Crystal, Symmetry, System, Method, Remark, Largest spin moment on one atom [μB], experiment
Ba5Cr5O14, "P-3m1, #164", -, LDA+U, not the ground state, 2.751, "ordered moment = 0.9 μB (5-layer polytype, for Cr, 5 K, neutron powder diffraction)"
CrPS4, "C2/m, #12", -, DFT (LDA), -, 2.926, "ordered moment = 2.8 μB (for Cr, 3 K, neutron powder diffraction)"
FrCrN2, Fd-3m, "neutral Cr interstitial, 32-atom cell", DFT (r2SCAN), doubtful, 2.826, -
CsI3V(10-10) slab, "P63/mmc, #194", slab thickness = 20.7 Å, mBEEF, not the ground state, 2.704, -
BaCrO6Se, "C2, #5", -, TASK, -, 2.262, -
Fe3PtN, R-3m, -, hybrid DFT (HSE06), -, 2.964, -
BaO8Si2U, "Cmcm, #63", "neutral interstitial hydrogen, 24 atoms per supercell", MS1, "doubtful: differences from other cells or methods may come from unequal k-meshes, smearings or other settings", 0.343, -
CuGeO3, "P21/c, #14", -, hybrid DFT (HSE06), -, 0.767, -
CrITe2, "C2/m, #12", "atomically thin sheet, layer number N = 1", DFT (LDA), -, 3.490, -
CaNi2P2O8, R-3, -, PBEsol+U, -, 1.724, -
FeSbV, "P63/mmc, #194", -, HISS, doubtful, 2.390, -
KMo2Rb5Se8, "P-42m, #111", -, DFT (PBEsol), -, 0.645, -